DFT results

Within DFT-HSE06, Bi3AsTe6 (space group R3m) is found to have a calculated energy gap of 0.65 eV. Within DFT-HSE06, Sc4Ti3O12 (space group P-1, triclinic) is found to have a calculated energy gap of 4.45 eV. Within DFT-HSE06, Sr3Lu4O9 (space group R3, rhombohedral) is found to have a calculated energy gap of 4.74 eV. Within HSEsol, Y7CuIn8Te16 (space group Cm, monoclinic) is found to have a calculated energy gap of 0.00 eV. Mg6GeO8 (space group Fm-3m, cubic) was studied in DFT-HSE06, where its calculated energy gap equals 6.23 eV. AuSeO3 (space group P-1, triclinic) (start: r²SCAN) was studied in GW (G0W0 from r2SCAN), where its calculated energy gap equals 3.12 eV. Within G0W0 with spin-orbit coupling, BaAu2SnS4 (space group C2221) is found to have a calculated energy gap of 1.70 eV. Pb9TiO11 (space group P1) (no spin) was studied in r2SCAN+rVV10, where its calculated energy gap equals 2.04 eV. Within r2SCAN+rVV10, WZ InAs is found to have a calculated energy gap of 0.18 eV. In experiments on InAs (wurtzite, P63mc), the band gap is 0.48 eV (nanostructure, 10 K, polarized photocurrent spectroscopy). Within HSEsol, zinc-blende PbTe is found to have a calculated energy gap of 0.81 eV. Experiment gives PbTe (Fm-3m) a band gap of 0.3 eV (298 K). half-Heusler TaRhSn was studied in DFT-HSE06, where its calculated energy gap equals 1.63 eV. Within r2SCAN+rVV10, HfAsSe (space group Immm, orthorhombic) is found to have a calculated energy gap of 0.00 eV.